DFT results

ordered Zr0.5Ti0.5Si2 (110) (space group #22), slab thickness = 6.4 Å by r²SCAN → DOS within ~0.2 eV of EF 0.476 states/eV per atom
BaRu2P2 (space group I4/mmm), (101) surface, 7.6 Å film by GGA-PBEsol → DOS within ~0.2 eV of EF 0.771 states/eV per atom
C, free-standing 2D crystal by r²SCAN → work function 4.26 eV
orthorhombic tridymite (SiO2) (space group #20) by GGA-PBE → volume per atom 15.7 Å³ per atom [experiment: volume 15.08 Å³/atom (diffraction)]
TiNbCN (space group R3m) by GGA-PBEsol → cell parameter a 3.061 Å, c-axis lattice parameter 15.10 Å, crystallographic density Dx 6.782 g cm⁻³, mean nearest-neighbor separation 2.146 Å, smallest interatomic separation 2.119 Å
Pt3Ti3Ge2Si (space group #156) by GGA-PBE → cell parameter a 4.212 Å, c-axis lattice parameter 10.33 Å, crystallographic density Dx 9.442 g cm⁻³, mean nearest-neighbor separation 2.562 Å, smallest interatomic separation 2.529 Å
NaCl-type CdSe (001), slab thickness = 8.6 Å by GGA-PBEsol (remark: doubtful: it includes the strain energy of another functional's geometry) → surface energy γ 0.36 J/m²
intermetallic MgTiCu2 (110) (space group #123), slab thickness = 4.4 Å by GGA-PBE (remark: doubtful) → total magnetic moment per atom 0.00 μB/atom